| Crystal | Space group | System | measured | Method | Remark | Result |
|---|---|---|---|---|---|---|
| Ni2Cu3 | - | (001)-cut slab, ~12 Å thick ({110} of the parent cubic lattice), outermost Cu replaced by Rh | - | vdW-DF-C09 | - | electron work function 4.97 eV |
| Pt2CdSn | P-6m2, No. 187 | (11-20) surface, 8.3-Å-thick slab | - | GGA-PBE | - | electron work function 4.53 eV |
| TaCrMoC3 | P3m1, No. 156 | N(C) center (next to 3 Cr and 3 Mo), biaxial ε∥ = +1% on (0001), doping level 1/12 | - | r2SCAN+rVV10 | - | electronic DOS in a window of about ±0.4 eV centered on the Fermi energy 0.322 states/eV per atom; spin polarization near the Fermi level 10.86 %; net spin magnetic moment per cell 9.468 Bohr magnetons; maximum spin magnetic moment on a single atom 2.209 Bohr magnetons |
| Ti2VCN2 | Immm, No. 71 | - | - | GGA-PBEsol | - | electronic DOS in a window of about ±0.2 eV centered on the Fermi energy 0.448 states/eV per atom |
| rhombohedral BiFeO3 | R3c | - | a = 5.579, c = 13.869 Å (rhombohedrally distorted perovskite, hexagonal setting, X-ray diffraction) | r²SCAN | - | unit-cell edge length a 5.577 Å; lattice parameter c 13.87 Å |
| Ge2Si5C | I-4, No. 82 | (100) surface, 7.9-Å-thick slab | - | GGA-PBE | - | surface energy per unit area 1.34 J/m^2 |
| ordered GaAs0.75P0.25 | P-43m, No. 215 | - | - | GGA-PBE | - | polycrystalline shear modulus in the Voigt-Reuss-Hill approximation 43.14 GPa; isotropic Young's modulus in the Voigt–Reuss–Hill (VRH) scheme 105.9 GPa; ΔH_mix relative to GaP (F-43m) and GaAs (F-43m) 6.843 meV/atom; Poisson's ratio from the Hill-averaged bulk and shear moduli 0.227; empirically predicted hardness HV 6.515 GPa; isotropic aggregate VP 5.031 km s⁻¹ |
| Zn6TeS2Se3 | C2, No. 5 | - | - | Stillinger-Weber (force field) | - | V/N 22.8 Å³/atom |
| GeSi3C3Sn | P3m1, No. 156 | (11-20) surface, 5.0-Å-thick slab | - | PET-MAD-S 1.6 (machine-learned potential) | - | surface energy per unit area 1.34 J/m^2 |
| NbRu2Al | P4/mmm, No. 123 | - | - | GGA-PBE | without LO-TO splitting | highest phonon wavenumber at q = 0 (without LO–TO splitting) 360 cm^-1 |
| MgO | Fm-3m | (110) surface, 6.0 Å film | - | GGA-PBE | - | mean nearest-neighbour (NN) spacing 2.010 Å; distance between the top and bottom atomic planes of the slab 4.417 Å; minimum interatomic distance 2.003 Å |
| CoNiSi4 | P4/mmm, No. 123 | - | - | RPBE | doubtful | electronic DOS in a window of about ±0.4 eV centered on the Fermi energy 0.232 states/eV per atom |